mBJ run on 2H-S₂W, +2.4% biaxial strain in the (0001) plane finished: computed width of the largest electronic gap close to E_F = 0.919 eV, computed HOMO-LUMO energy gap ΔE_HL = 0.919 eV [expt.: unstrained S2W (2H, P63/mmc): band gap = 1.35 eV]
DFT-PBEsol run on ordered K₀.₅Na₀.₅Ta₀.₅Nb₀.₅O₃ (F4̄3m), substitutional molybdenum impurity at the niobium site (Mo_Nb), 1 out of 4 finished: computed width of the largest electronic gap close to E_F = 1.333 eV, computed HOMO-LUMO energy gap ΔE_HL = 0.000 eV
DFT-HSE06 run on CaO₂Zn (P3m1), substitutional silver impurity at the calcium site (Ag_Ca) (site 1 of 3), 1 out of 12 finished: computed width of the largest electronic gap close to E_F = 2.013 eV, computed HOMO-LUMO energy gap ΔE_HL = 0.000 eV, total magnetic moment per cell = 1 Bohr magnetons, maximum local spin moment = 0.303 Bohr magnetons
HSEsol run on LaLuO₂S (P3m1), substitutional strontium impurity at the lanthanum site (Sr_La), (0001) biaxial strain ε_∥ = +1.5% (ordered-cell indexing), 1 of 7 sublattice sites finished: computed width of the largest electronic gap close to E_F = 3.141 eV, computed HOMO-LUMO energy gap ΔE_HL = 0.000 eV, total magnetic moment per cell = 1 Bohr magnetons, maximum local spin moment = 0.228 Bohr magnetons